Computed values

SevenNet-0 (machine-learned potential) predicts that Co3Ir [Pmm2, No. 25] has a volume per atom of 11.7 Å^3/atom.

GGA-PBE predicts that GaSc2AlB2N6 [Cm, No. 8] (under uniaxial strain of -2% in the [100] direction) has a volume per atom of 10.4 Å^3/atom.

PET-OMAD-S (machine-learned potential) gives GaAlAs2 [P3m1] a volume per atom of 22.8 Å^3/atom.

MACE-MPA-0 (machine-learned potential) predicts that Ni4SeTe3 [P-6m2, No. 187] has a volume per atom of 18.0 Å^3/atom.

WC predicts that FePt [Pm-3m, No. 221] (remark: not the ground state) has a volume per atom of 13.8 Å^3/atom. Experimentally, FePt (P4/mmm) has a volume of 13.80 Å³/atom (diffraction).

Tersoff (force field) gives alpha-quartz SiO2 [P3221] (+0.5% biaxial strain in the (0001) plane) a volume per atom of 13.8 Å^3/atom. In experiments on unstrained SiO2 (P3221), the volume is 12.58 Å³/atom (298 K, diffraction).

GGA-PBEsol predicts that α-VSO5 [P4/n] (spins alternating (100) planes) has a volume per atom of 11.4 Å^3/atom. Measurements on VSO5 (P4/n) find a volume of 11.48 Å³/atom (diffraction).

bond-order (force field) predicts that wurtzite CdTe [P6_3mc, No. 186] (relaxed from Cmc2_1) has a volume per atom of 34.1 Å^3/atom. As measured, CdTe (F-43m) has a volume of 34.01 Å³/atom (diffraction).

GGA-PBEsol predicts that La2Co3 [Cmce, No. 64] (under uniaxial strain of +2.4% in the [001] direction) has a volume per atom of 18.1 Å^3/atom. In the lab, unstrained La2Co3 (Cmce) shows a volume of 19.59 Å³/atom (diffraction).

GGA-PBE predicts that Lu3CuS3Te2 [P-62m, No. 189] (biaxial ε∥ = +1.5%, (10-10) plane) has a volume per atom of 36.8 Å^3/atom.

GGA-PBE predicts that ScMnGa3 [P4/mmm] has a volume per atom of 16.4 Å^3/atom.

PBE+D3(BJ) predicts that BiSbTe3 [Cm, No. 8] has a volume per atom of 31.7 Å^3/atom.

PET-OMat-S (machine-learned potential) gives Zr3Bi [P63/mmc] a volume per atom of 23.1 Å^3/atom.

PET-OMat-S (machine-learned potential) predicts that CdS [P3m1] (+3% biaxial strain in the (0001) plane) has a volume per atom of 27.1 Å^3/atom. In experiments on unstrained CdS (F-43m), the volume is 24.81 Å³/atom (diffraction).

DFT-LDA predicts that Pb7Bi4Se13 [C2/m, No. 12] (under uniaxial strain of +0.5% in the [100] direction) has a volume per atom of 27.6 Å^3/atom. Experiment gives unstrained Pb7Bi4Se13 (C2/m) a volume of 28.80 Å³/atom (300 K, diffraction).

GGA-PBE predicts that Ga3BP4 [R3m] has a volume per atom of 18.5 Å^3/atom.

GGA-PBE gives RuZrMo4N6 [P3m1, No. 156] (under uniaxial strain of -1% in the [1-100] direction) a volume per atom of 10.3 Å^3/atom.

MS2 predicts that Cd3Hg2Se5 [I-4m2] has a volume per atom of 28.9 Å^3/atom.

GGA-PBE predicts that m-Li2ZrO3 (biaxial ε∥ = +1%, (001) plane) has a volume per atom of 10.5 Å^3/atom.

GGA-PBE gives Pb2TiMnO6 [P4/mmm] a volume per atom of 12.1 Å^3/atom.

PET-MAD-S 1.6 (machine-learned potential) predicts that Si7Ge [P-43m, No. 215] (biaxial ε∥ = +2.4%, (001) plane) has a volume per atom of 21.0 Å^3/atom.

PET-OMAD-S (machine-learned potential) gives TaNbN2 [P-6m2, No. 187] (biaxial ε∥ = +1%, (0001) plane) a volume per atom of 10.6 Å^3/atom.

GGA-PBEsol gives NaFe4Sb12 [Im-3] a volume per atom of 22.0 Å^3/atom.

PET-MAD-S 1.6 (machine-learned potential) gives YAlO3 [R-3c, No. 167] (biaxial ε∥ = +1.5%, (0001) plane) a volume per atom of 10.4 Å^3/atom. As measured, unstrained YAlO3 (P63/mmc) has a volume of 12.34 Å³/atom (diffraction).